* ordered Sn0.5Ge0.5 (P3m1, no. 156), biaxial ε∥ = +0.75%, (11-20) plane: HISS calculated smallest direct gap 0.265 eV, energy relative to the unstrained cell 1.580 meV/atom, mean in-plane stress, positive in tension 1.209 GPa
* double perovskite LiLa2NbO6: hybrid DFT (HSE06) calculated smallest direct gap 5.164 eV
* BeCd2STe2 (P63mc, no. 186), using the BeZn2STe2 cell parameters: WC calculated smallest direct gap 0.461 eV
* CsRb2VO4 (I-42m, no. 121), under 2.5 GPa: DD-RSH-CAM calculated smallest direct gap 7.654 eV
* wurtzite GaN (P63mc), +1% biaxial strain in the (11-20) plane: DD-r2SCANH calculated smallest direct gap 3.502 eV [measured: unstrained GaN (P63mc): band gap 3.34 eV]
* GaPO4 (I-4, no. 82), uniaxially strained by +1% along [110]: GLLB-SC calculated smallest direct gap 8.733 eV [measured: unstrained GaPO4 (P3121): band gap 7.1 eV]
* ScInW2N6 (Pm, no. 6), biaxial ε∥ = -2%, (100) plane: hybrid DFT (HSE06) calculated smallest direct gap 2.591 eV, energy relative to the unstrained cell 8.263 meV/atom, mean in-plane stress, positive in tension -4.689 GPa
* BaBi2O4 (C2/m, no. 12): RS-DDH calculated smallest direct gap 4.245 eV
* Cu2Sc2SeSTe2 (C2, no. 5): hybrid DFT (HSE06) calculated smallest direct gap 1.006 eV, hole mass (harmonic mean over directions) 0.315 m_e
* cristobalite-type AlPO4 (I-4, no. 82), biaxial ε∥ = -2%, (001) plane: B1WC calculated smallest direct gap 7.598 eV, energy relative to the unstrained cell 1.994 meV/atom, mean in-plane stress, positive in tension -0.678 GPa
* YInSe2 (R3m): DFT (r2SCAN) calculated smallest direct gap 2.125 eV
* ordered Mg0.5Hg0.5Se (P-4m2, no. 115), biaxial ε∥ = +1.2%, (001) plane: hybrid DFT (HSE06) calculated smallest direct gap 1.492 eV, energy relative to the unstrained cell 1.438 meV/atom, mean in-plane stress, positive in tension 0.559 GPa
* Cd3PbTe4 (Pmm2, no. 25), using the Cd3HgTe4 cell parameters: DD-RSH-CAM calculated smallest direct gap 2.482 eV
* Na2LiBi (P63/mmc, no. 194): hybrid DFT (HSE06) calculated smallest direct gap 0.497 eV
* hexagonal La2O3 (P-3m1): DD-PBE0 calculated smallest direct gap 5.840 eV [measured: La2O3 (C-form, Ia-3): optical gap 5.6 eV (film, onset of strong absorption, UV absorption edge)]
* Ag2TaAsO6 (P-1, no. 2), using the Ag2VAsO6 cell parameters: AM05 calculated smallest direct gap 1.625 eV
* YScGa2N4 (C2/m): N12-SX calculated smallest direct gap 2.832 eV
* Ga2S2Te (I41md, no. 109), uniaxially strained by +3% along [100]: hybrid DFT (HSE06) calculated smallest direct gap 2.973 eV
* Zn5SSe3Te (Imm2): DFT-PBEsol calculated smallest direct gap 1.026 eV
* InAl5PAs5 (Pmm2, no. 25), under 2 GPa: DD-r2SCANH calculated smallest direct gap 2.193 eV
* Al6Ge5 (R-3c, no. 167): hybrid DFT (HSE06) calculated smallest direct gap 1.166 eV
* CsRbCd2P2 (P4mm, no. 99): PBEsol0+SOC calculated smallest direct gap 1.865 eV, shear modulus (Hill average) 16.97 GPa, Young's modulus (Hill average) 41.74 GPa, elastic constant C11 70.96 GPa, elastic constant C12 12.72 GPa, elastic constant C13 13.85 GPa
* Ti2Pt2GeSi (R3m): hybrid DFT (HSE06) calculated smallest direct gap 2.034 eV
* NaAg2InCl6 (R3, no. 146): WC calculated smallest direct gap 1.648 eV